Computed values

1. ordered Rb0.5Li0.5TaO3 in Pmm2: PBE ρ 6.916 g/cm³, average nearest-neighbor distance 2.032 Å, lattice parameter a 4.021 Å, unit-cell edge length b 8.022 Å, cell parameter along the c axis 4.096 Å, average distance from the Rb site to its 12 nearest neighbors 2.891 Å
2. B2 RuAl in Pm-3m, -1.2% biaxial strain in the (001) plane: r2SCAN ρ 8.126 g/cm³, average nearest-neighbor distance 2.571 Å, shortest Ru–neighbor distance in the first coordination shell 2.571 Å, distance from ruthenium to the furthest atom in its first coordination sphere 2.571 Å, lattice strain Δd/d0 of the (001) planes 1.096 %; vs measured: unstrained RuAl (B2, Pm-3m): density 7.95 g/cm³
3. Ga3PSb2 in C2221: PBE ρ 5.047 g/cm³, average nearest-neighbor distance 2.502 Å, lattice parameter a 5.983 Å, unit-cell edge length b 17.82 Å, cell parameter along the c axis 5.970 Å
4. SnPbSi6 in R3m: PBE ρ 4.221 g/cm³, average nearest-neighbor distance 2.468 Å, lattice parameter a 8.222 Å, cell parameter along the c axis 9.967 Å, average distance from the Pb site to its 4 nearest neighbors 2.657 Å
5. NbOCl3 in P-421m, +3.6% uniaxial deformation along [100]: r2SCAN+D3(BJ) ρ 3.069 g/cm³, average transverse strain -0.878 %; vs measured: unstrained NbOCl3 (P42/mnm): density 3.05 g/cm³
6. GaTe in F-43m: rev-vdW-DF2 ρ 4.610 g/cm³, average nearest-neighbor distance 2.847 Å, lattice parameter a 6.576 Å, minimum pair distance r_min around Ga sites 2.847 Å; vs measured: GaTe (monoclinic, C2/m): density 5.44 g/cm³
7. ordered Mg0.5CdHg0.5CuO3 in Cm: PBEsol ρ 6.804 g/cm³, average nearest-neighbor distance 2.034 Å, lattice parameter a 12.74 Å, unit-cell edge length b 3.474 Å, cell parameter along the c axis 7.651 Å, lattice angle β of the conventional cell 104.0 degrees
8. CoNiSi in F-43m: PBEsol ρ 6.511 g/cm³, average nearest-neighbor distance 2.294 Å, lattice parameter a 5.297 Å, average distance from the Co site to its 4 nearest neighbors 2.294 Å
9. IrCoSi2 in Pmc21: PBE ρ 9.888 g/cm³, average nearest-neighbor distance 2.309 Å, lattice parameter a 3.025 Å, unit-cell edge length b 6.215 Å, cell parameter along the c axis 5.491 Å, average distance from the Co site to its 10 nearest neighbors 2.539 Å
10. K2CdZnSb2 in P-6m2: PBEsol ρ 4.280 g/cm³, average nearest-neighbor distance 3.029 Å, lattice parameter a 4.660 Å, cell parameter along the c axis 10.31 Å, average distance from the Sb site to its 3 nearest neighbors 2.690 Å
11. Sc4InBN6 in P3m1: r2SCAN ρ 4.027 g/cm³, average nearest-neighbor distance 1.974 Å, lattice parameter a 3.458 Å, cell parameter along the c axis 15.52 Å, average distance from the In site to its 4 nearest neighbors 2.144 Å
12. alpha-WO3 in P4/ncc: r2SCAN ρ 7.111 g/cm³, lattice parameter a 5.220 Å, cell parameter along the c axis 7.947 Å; vs measured: a = 5.288, c = 7.863 Å (diffraction); WO3 (α): density 7.29 g/cm³ (theoretical (fully dense) density)